CoAg2Cu (P2/m) / PBEsol / density 10.08 g/cm3 / average nearest-neighbour interatomic distance 2.664 Å / a 4.672 Å / unit-cell parameter b 2.664 Å / c 4.764 Å / cell angle beta (conventional cell) 110.0 °
TiO2 (P42/nmc) / PBEsol+U (remark: doubtful) / harmonic mean of the directional hole effective masses 1.206 m0; vs expt.: TiO2 (anatase, I41/amd): hole mass = 0.8 m_e (298 K)
SnPtS2Se2 (Pm) / LDA (remark: doubtful: it includes the strain energy of another functional's geometry) / formation enthalpy -0.46 eV/atom
Ru3CN2 (Amm2), on the lattice of Ta3CN2 / r2SCAN / average nearest-neighbour interatomic distance 1.956 Å / Ru-site bond distance averaged over the first neighbor shell 2.170 Å
InSb3Se3Te3 (Cm) / PBE+D3(BJ) / formation enthalpy -0.22 eV/atom
Cr2O3 (R-3c), -0.5% biaxial strain in the (0001) plane / LAK / highest spin magnetic moment among all atomic sites 2.765 μB; vs expt.: unstrained Cr2O3 (R-3c): ordered moment = 2.76 μB (for Cr, extrapolated to 0 K)
Co3As4O14 (P-1) / PBE+U / total magnetic moment per atom 0.14 μB per atom
Pd2GeBi (Cm) / PBE / shortest Ge–X distance (X in the first shell) 2.634 Å / longest Ge bond length in the first coordination shell 2.934 Å
ordered Sn0.2Si0.3Ge0.5 (Imm2) / PBE0@PBE / theoretical direct band gap 1.499 eV
δ-titanium(II) hydride / r2SCAN / DOS near EF (about ±0.2 eV) 0.552 states/eV per atom / ⟨vF⟩ 1.976 10⁵ m/s
InGaAl2N4 (Cm), uniaxially strained by +4.5% along [001] / PBE / strain energy per atom 18.35 meV atom⁻¹ / applied uniaxial stress (σ > 0 for tension) 10.84 GPa
WNbS2Se2 (P3m1) / vdW-DF-cx / DOS near EF (about ±0.2 eV) 0.463 states/eV per atom
1T-hafnium(IV) sulfide, shear strain of +2.25% between the [1-100] and [11-20] directions / HSE06 / theoretical band gap Eg 1.60 eV; vs expt.: unstrained HfS2 (P-3m1): band gap = 1.96 eV
ordered In0.75Ga0.25Te (I-42m) / r2SCAN / lowest ω_opt(Γ) (< 0 if imaginary) -34.28 cm-1
CsLiCdF4 (P4/mmm) / PBE / density 3.712 g/cm3 / average nearest-neighbour interatomic distance 2.385 Å / a 4.402 Å / c 7.576 Å / average of the 6 shortest interatomic distances from the Cd site 2.200 Å
Pd2GeIn (C222) / r2SCAN / DOS near EF (about ±0.2 eV) 0.468 states/eV per atom / ⟨vF⟩ 6.036 10⁵ m/s
CoRh (P21/m), in the CoFe lattice / PBEsol / DOS near EF (about ±0.2 eV) 1.540 states/eV per atom / DOS spin polarization near EF 16.97 % / highest spin magnetic moment among all atomic sites 1.303 μB
Sc3TaO7 (C2221) / mBJ / theoretical band gap Eg 4.62 eV
PbSnS2, sheet, +1.5% biaxial strain in its plane / PBE (remark: doubtful) / EA 3.36 eV
AlIn3As4 (P-43m) / LAK / theoretical direct band gap 0.924 eV
In2PSb (P-4m2) / MACE-MPA-0 (machine-learned potential) / polycrystalline shear modulus in the Voigt-Reuss-Hill approximation 19.05 GPa / isotropic Young's modulus in the Voigt–Reuss–Hill (VRH) scheme 50.61 GPa / single-crystal elastic constant C11 80.04 GPa / single-crystal elastic constant C12 28.38 GPa / single-crystal elastic constant C13 40.89 GPa / single-crystal elastic constant C33 62.53 GPa
Ge2C (P3m1) / PBE / DOS near EF (about ±0.2 eV) 0.221 states/eV per atom
Sr2NbWO6 (P4/m), at 4 GPa / r2SCAN / DOS near EF (about ±0.2 eV) 0.237 states/eV per atom
fcc copper / LDA / average volume per atom 11.1 A^3/atom; vs expt.: volume = 11.83 Å³/atom (diffraction)